First-principles data

bond-order (force field) run on rhombohedral CdZnTe2 in R3m, no. 160, under 2 GPa pressure finished: volume = 29.3 Å³/atom
GGA-PBEsol run on rock-salt TiC, under 6 GPa pressure finished: volume = 9.7 Å³/atom; vs lab value: TiC (Fm-3m) at ambient pressure: volume 10.13 Å³/atom (diffraction)
GGA-PBE run on monoclinic LuScTa2O8 in C2, no. 5 finished: volume = 11.7 Å³/atom
DFT-LDA run on vacancy-ordered double perovskite Cs2TiCl6 finished: volume = 26.4 Å³/atom; vs lab value: volume 29.64 Å³/atom (diffraction)
PET-OMat-S (machine-learned potential) run on cubic Ag3Sb in Pm-3m, no. 221, under 5 GPa pressure finished: volume = 18.6 Å³/atom; vs lab value: Ag3Sb (Pmm2) at ambient pressure: volume 18.93 Å³/atom (diffraction)
GGA-PBEsol run on CuAu-ordered InGaSb2 in P-4m2, +1.6% uniaxial strain along [100] finished: volume = 31.8 Å³/atom
PET-OMat-S (machine-learned potential) run on spinel Ni3O4 finished: volume = 10.3 Å³/atom
GGA-PBEsol run on tetragonal B4SbAs2P in P-42m, no. 111 finished: volume = 14.1 Å³/atom
r²SCAN+rVV10 run on tetragonal BaPbSn2O6 in P4/mmm, no. 123, [110] axis strained uniaxially by +0.8% finished: volume = 13.7 Å³/atom
GGA-PBEsol run on monoclinic ZrGeO4 in P2/c, no. 13 finished: volume = 12.3 Å³/atom; vs lab value: ZrGeO4 (I41/a): volume 10.41 Å³/atom (diffraction)
GGA-PBEsol run on 2H-CuGaO2 in P6_3/mmc, no. 194, +1% (0001) biaxial strain finished: volume = 11.1 Å³/atom; vs lab value: unstrained CuGaO2 (R-3m): volume 11.32 Å³/atom (diffraction)
PET-OMat-S (machine-learned potential) run on trigonal In2NP in P3m1, no. 156 finished: volume = 21.0 Å³/atom
GGA-PBEsol run on monoclinic PtPdNi2Si4 in Pm, no. 6, +2% (010) biaxial strain finished: volume = 13.5 Å³/atom
GGA-PBE run on orthorhombic Fe4Zr2Ge5 in Ibam, no. 72 finished: volume = 15.0 Å³/atom
SevenNet-l3i5 (machine-learned potential) run on cubic BaSrZrHfO6 in F-43m, no. 216 finished: volume = 14.8 Å³/atom
SevenNet-0 (machine-learned potential) run on M'-YTaO4 finished: volume = 12.7 Å³/atom; vs lab value: volume 12.25 Å³/atom (diffraction)